Q: What does PBEsol give for PtS₂ (platinum disulfide) (Fd3̄m) (remark: without LO-TO splitting)?
A: The highest zone-center phonon frequency is 348 cm⁻¹.
In the lab, PtS2 (P-3m1) shows a highest zone-centre phonon of 343 cm⁻¹ (film, Raman).

Task: estimate the SG4 result for MgSc₂Sn intermetallic (P4/mmm) (remark: without LO-TO splitting).
Answer: highest zone-center phonon frequency 276 cm⁻¹

Q: What does HSE06 give for Ta3NbCo4Ge4 (P-43m) (-0.5% uniaxial strain along [110]) (remark: without LO-TO splitting)?
A: The highest zone-center phonon frequency is 326 cm⁻¹.

Task: estimate the SevenNet-0 (machine-learned potential) result for InSb (Cmcm) (+1.2% biaxial strain in the (010) plane) (remark: doubtful; without LO-TO splitting).
Answer: highest zone-center phonon frequency 129 cm⁻¹
When unstrained InSb (zinc blende, F-43m) is measured, the highest zone-centre phonon is 180 cm⁻¹ (Raman spectroscopy).

Task: estimate the PET-OMat-S (machine-learned potential) result for MoPt2-type WPt₂ (remark: without LO-TO splitting).
Answer: highest zone-center phonon frequency 178 cm⁻¹

Task: estimate the r²SCAN result for CaCdHgF₆ (calcium cadmium mercury fluoride) (Imm2) (on the lattice of SrCaHgF6) (remark: without LO-TO splitting).
Answer: highest zone-center phonon frequency 343 cm⁻¹

Q: What does PBEsol give for HgZn₄Se₃Te₂ (R3m) (remark: without LO-TO splitting)?
A: The highest zone-center phonon frequency is 228 cm⁻¹.

Task: estimate the PET-OMat-S (machine-learned potential) result for SrRhGe₃ (strontium rhodium germanide) (I4mm) (remark: without LO-TO splitting).
Answer: highest zone-center phonon frequency 229 cm⁻¹

Task: estimate the PET-OMat-S (machine-learned potential) result for Ca₄PI₅ (C2/m) (remark: without LO-TO splitting).
Answer: highest zone-center phonon frequency 258 cm⁻¹

Task: estimate the PBEsol result for Mg₂Cd₃S₅ (magnesium cadmium sulfide) (R3m) (+1.5% biaxial strain in the (0001) plane, other dimensions held) (remark: without LO-TO splitting).
Answer: highest zone-center phonon frequency 371 cm⁻¹

Task: estimate the PBEsol result for chalcopyrite zinc silicon arsenide (at 3 GPa) (remark: without LO-TO splitting).
Answer: highest zone-center phonon frequency 407 cm⁻¹

Q: What does PBEsol give for CdMg3Te4 (Pmm2) (remark: without LO-TO splitting)?
A: The highest zone-center phonon frequency is 272 cm⁻¹.